When spinel Cr2CuSe4 ([111] axis strained uniaxially by -1.5%) is calculated with PET-OMat-S (machine-learned potential), the volume is 20.0 Å³ per atom. As measured, unstrained Cr2CuSe4 (Fd-3m) has a volume of 19.72 Å³/atom (293 K, diffraction).

When rhombohedral Al8CoMo2Pt (space group R3, rhombohedral) is calculated with r2SCAN, the lattice constant a is 4.881 Å, the lattice constant c is 25.48 Å, the density is 6.271 g/cm³, the mean distance to the nearest neighbour is 2.591 Å, the shortest distance from Al to its first shell of neighbours is 2.506 Å and the longest distance from Al to its first shell of neighbours is 2.911 Å.

We ran HSE06+D3 on AuFeFBr3 (space group P1) and found that its density is 4.511 g/cm³, its mean distance to the nearest neighbour is 2.186 Å, its lattice constant a is 5.366 Å, its lattice constant b is 6.420 Å, its lattice constant c is 6.855 Å and its mean distance from the F site to its first shell of neighbours is 1.773 Å.

When rhombohedral As2Ga5N2P (space group R3m, rhombohedral) is calculated with PBEsol, the formation energy is -0.16 eV per atom.

When tetragonal CS2 (space group P4_2/mnm, tetragonal) (at 4 gigapascals) is calculated with rVV10, the electron effective mass is 0.72 electron masses.

We ran PET-OMat-S (machine-learned potential) on trigonal As2Ga3P (space group P-3m1, trigonal) and found that its elastic constant C44 is 27.81 GPa, its Poisson's ratio (Hill average) is 0.358, its longitudinal speed of sound in a polycrystal is 4.285 km/s, its transverse speed of sound in a polycrystal is 2.016 km/s and its elastic Debye temperature is 254.1 K.

When tetragonal CoFe4NiPd2 (space group I4/mmm, tetragonal) (ε_biax = +2.4% in the (001) plane) is calculated with r2SCAN, the volume is 12.8 Å³ per atom.

When KSeO4 (space group P-1) is calculated with PET-MAD-S 1.6 (machine-learned potential), the volume is 17.0 Å³ per atom.

When In4Ga3N6Sb (space group R3m) is calculated with SevenNet-l3i5 (machine-learned potential), the shear modulus (Hill average) is 30.07 GPa, the Young's modulus (Hill average) is 82.10 GPa, the elastic constant C11 is 157.1 GPa, the elastic constant C12 is 75.65 GPa, the elastic constant C13 is 70.12 GPa and the elastic constant C33 is 166.7 GPa.

We ran r2SCAN+D3(BJ) on orthorhombic Li2O4U (space group Cmmm, orthorhombic) (remark: doubtful) and found that its electron effective mass is 8.46 electron masses.

We ran BEEF-vdW on orthorhombic AlSe4W (space group Cmmm, orthorhombic) and found that its formation energy is -0.25 eV per atom.

We ran r2SCAN on LuF3 (space group Pmmn) (on the lattice of LaF3) (remark: doubtful: it relaxed to a cell whose proportions differ from the given one's by over 8%) and found that its hole mass (harmonic mean over directions) is 2.335 m_e.

When Ca2GeS4 (space group P21/m) is calculated with PBEsol+D3(BJ), the calculated smallest direct gap is 2.217 eV.

We ran LDA on α-B2O3 (space group P3121) (-3% uniaxial strain along [0001]) and found that its electron effective mass is 1.74 electron masses.

We ran PBEsol on trigonal AlIn2N3 (space group P3m1, trigonal) ([0001] axis strained uniaxially by +0.5%) and found that its hole mass (harmonic mean over directions) is 0.207 m_e, its energy relative to the unstrained cell is 0.211 meV/atom and its uniaxial stress, positive in tension is 1.219 GPa.

When tetragonal AgF4Sb (space group P4/mmm, tetragonal) is calculated with LDA, the electron effective mass is 0.47 electron masses.